DFT results

Within DFT-r2SCAN, GeSnO3 (Amm2) is found to have a ΔEf of -1.4 eV atom⁻¹.

Within LDA (VWN), Au2Sb (P4/nmm) is found to have a D(E) averaged from about 0.2 eV below to about 0.2 eV above EF of 0.444 states/eV per atom.

As measured, EuTe (Fm-3m) has a volume of 35.68 Å³/atom (diffraction). EuTe (Fm-3m) was studied in MACE-MPA-0 (machine-learned potential), where its atomic volume equals 35 A^3/atom.

VReSTe3 (P3m1) was studied in PBE+D3(BJ), where its atomic volume equals 21 A^3/atom.